With r2SCAN, we obtain for Heusler ScCu2In [Fm-3m] a volume of 16 Å³ per atom. In experiments on it, the volume is 16.09 Å³/atom (diffraction).
With r²SCAN, for the best-conducting or the mean polarisation, we obtain for SrSn4 [#63] an energy of the lowest plasmon for the best-conducting or the mean polarisation of 13.34 eV.
Calculations on GeSiSe4 [#82] with r²SCAN+rVV10 yield a volume of 26 Å³ per atom.
Calculations on LiIr2Ga [#225] with r2SCAN yield a volume of 13 Å³ per atom.
Calculations on SrCaTiO4 [#107] with r2SCAN yield an electronic permittivity by r2SCAN of 4.60.
With HSE06, we obtain for HgCd3Se4 [C2/m] a calculated band gap of 2.0 eV.
With PET-OMat, we obtain for YCoC [P42/mmc] a rise of pressure for each kelvin at fixed volume and 300 K by a learned potential of 3.34 MPa/K.
With r2SCAN, we obtain for Rh3BiH [#221] a volume of 13 Å³ per atom.
With r2SCAN, we obtain for KLiZnO2 [#156] a mean electron effective mass of 0.36 electron masses.
With r²SCAN with independent particles and HSE06's gap, where absorption reaches 1 per μm, we obtain for SrMg2N2 [#164] a photon energy at which absorption reaches 1 per μm of 2.94 eV.
With r²SCAN+D4, averaged at 300 K, we obtain for ThGeTe4 [#36] a mean hole mass of 1.19 mₑ.
Calculations on PbLa2S4 [#122] with HSE06 yield a calculated band gap of 2.8 eV.